Simulation summary

hafnium germanate (No. 65)
functional: DFT-PBEsol
bulk modulus: 226 GPa
experiment: HfGeO4 (I41/a): bulk modulus = 242 GPa (high-pressure angle-dispersive powder X-ray diffraction)

CaZn4O5 (No. 12)
functional: rigid-ion Morse (force field)
bulk modulus: 143 GPa